{"formula": "Hf3C", "sg": "Immm", "xc": "hybrid DFT (HSE06)", "computed band gap [eV]": 0.00}
{"formula": "chromium diarsenide", "sg": "P-6m2, #187", "xc": "PBEsol+DMFT", "computed band gap [eV]": 0.00}
{"formula": "LaPt₂Al₂", "sg": "I4/mmm, #139", "xc": "DFT (r2SCAN)", "formation energy [eV/atom]": -1.21}
{"formula": "A7 P", "sg": "R-3m", "measured": "bulk modulus = 46 GPa (rhombohedral, powder, high-pressure phase, extrapolated to zero pressure, diamond anvil XRD)", "xc": "DFT (PBEsol)", "bulk modulus [GPa]": 68}
{"formula": "Mg₂TiGa", "sg": "P4/mmm, #123", "xc": "DFT (r2SCAN)", "formation energy [eV/atom]": -0.16}
{"formula": "Zr₂Sn", "sg": "P6₃/mmc, #194", "xc": "DFT (PBEsol)", "formation energy [eV/atom]": -0.56}
{"formula": "BeHg₂ZnTe₄", "sg": "R3m, #160", "xc": "DFT (r2SCAN)", "density [g/cm³]": 6.726, "mean distance to the nearest neighbour [Å]": 2.640, "lattice constant a [Å]": 4.395, "lattice constant c [Å]": 43.66, "mean distance from the Be site to its 4 nearest neighbours [Å]": 2.581}
{"formula": "Ti6Nb4CoPd", "sg": "I4/mmm", "case": "+0.5% biaxial strain in the (110) plane", "xc": "hybrid DFT (HSE06)", "volume [Å³/atom]": 16.3}
{"formula": "Sn₇S₅SeTe", "sg": "R3m, #160", "case": "same cell size and shape as Pb₇S₅SeTe", "xc": "MACE-MPA-0 (machine-learned potential)", "remark": "without LO-TO splitting", "highest zone-center phonon [cm-1]": 226}
{"formula": "CoNi₂Ru", "sg": "I4/mmm, #139", "xc": "DFT (r2SCAN)", "formation energy [eV/atom]": 0.24}
{"formula": "ZnAlAsSe", "sg": "R3m", "xc": "DFT (PBEsol)", "static dielectric constant": 11.0}
{"formula": "lithium zinc orthophosphate", "sg": "I-4, #82", "xc": "DFT (PBEsol)", "elastic Debye temperature [K]": 426.6}
{"formula": "NiSnTe2", "sg": "R-3m", "xc": "DFT (PBEsol)", "bulk modulus [GPa]": 72}
{"formula": "BaSrNi₂Ru₂Ge₄", "sg": "C222, #21", "case": "same cell size and shape as BaCaNi₂Ru₂Ge₄", "xc": "DFT (PBEsol)", "density of states within about 0.2 eV of the Fermi level [states/eV per atom]": 0.442}
{"formula": "Nb2TiSnS8", "sg": "P-1", "case": "-1.5% uniaxial strain along [001]", "xc": "rev-vdW-DF2", "computed band gap [eV]": 0.00}
{"formula": "Pd2PtSn", "sg": "P4/mmm", "case": "-4.5% biaxial strain in the (001) plane, other dimensions held", "xc": "MS-B86bl", "mean Fermi velocity [10⁵ m/s]": 2.941, "energy relative to the unstrained cell [meV/atom]": 105.2, "mean in-plane stress, positive in tension [GPa]": -25.96}
{"formula": "MgHgZnTe3", "sg": "Pmm2", "xc": "hybrid DFT (HSE06)", "remark": "doubtful: it includes the strain energy of another functional's geometry", "formation energy [eV/atom]": -0.63}
{"formula": "NbTe3Se8", "sg": "C2/m", "xc": "DFT (LDA)", "remark": "doubtful: it includes the strain energy of another functional's geometry", "formation energy [eV/atom]": -0.17}
{"formula": "PtAu2", "sg": "C2/m", "case": "-2.4% uniaxial strain along [100]", "xc": "hybrid DFT (HSE06)", "density of states within about 0.2 eV of the Fermi level [states/eV per atom]": 0.321, "uniaxial stress, positive in tension [GPa]": -0.663}
{"formula": "monoclinic hafnium(IV) oxide", "sg": "P2₁/c, #14", "case": "under +4.5% shear between [100] and [010]", "measured": "unstrained HfO2 (P21/c): band gap = 5.9 eV", "xc": "hybrid DFT (HSE06)", "computed band gap [eV]": 5.68}
{"formula": "MnCo₅Sb", "sg": "P4/mmm, #123", "xc": "DFT (r2SCAN)", "remark": "doubtful: it relaxed to a cell whose proportions differ from the given one's by over 8%", "lowest optical phonon at the zone centre (negative if imaginary) [cm⁻¹]": 92.91}
{"formula": "ZnAg3", "sg": "Pmmm", "xc": "DFT (PBEsol)", "volume [Å³/atom]": 16.0}
{"formula": "V₆ZnAu", "sg": "Pm-3, #200", "xc": "MACE-MPA-0 (machine-learned potential)", "formation energy [eV/atom]": -0.01}
{"formula": "Sr₂MnCdO₂Se₂", "sg": "Cm, #8", "xc": "HSEsol", "volume [Å³/atom]": 21.6}
{"formula": "Sn₂SiGe₃", "sg": "P3m1, #156", "xc": "optPBE-vdW", "volume [Å³/atom]": 27.5}
{"formula": "YSc₂AlO₆", "sg": "R3, #146", "xc": "TASK", "electron effective mass [m_e]": 2.31}
{"formula": "SnAs4Se7", "sg": "P-3m1", "xc": "rVV10", "bulk modulus [GPa]": 44}
{"formula": "TiPtAg", "sg": "I4mm, #107", "xc": "PET-OMat-S (machine-learned potential)", "remark": "without LO-TO splitting", "highest zone-center phonon [cm-1]": 230}
{"formula": "MgScCu2", "sg": "Fm-3m", "xc": "OFR2", "formation energy [eV/atom]": -0.20}
{"formula": "AgRhS₂", "sg": "R-3m, #166", "xc": "r²SCAN+D3(BJ)-ATM+SOC", "volume [Å³/atom]": 19.1}
{"formula": "cuprite (red copper oxide)", "case": "-1.5% (111) biaxial strain", "measured": "unstrained Cu2O (Pn-3m): band gap = 2.2 eV (0 K)", "xc": "hybrid DFT (HSE06)", "computed band gap [eV]": 1.99}
{"formula": "Hf₅ZrGa₃N₃", "sg": "Cm, #8", "xc": "DFT (r2SCAN)", "density [g/cm³]": 10.99, "mean distance to the nearest neighbour [Å]": 2.395, "lattice constant a [Å]": 5.545, "lattice constant b [Å]": 9.603, "lattice constant c [Å]": 7.248, "β of the conventional cell [°]": 104.8}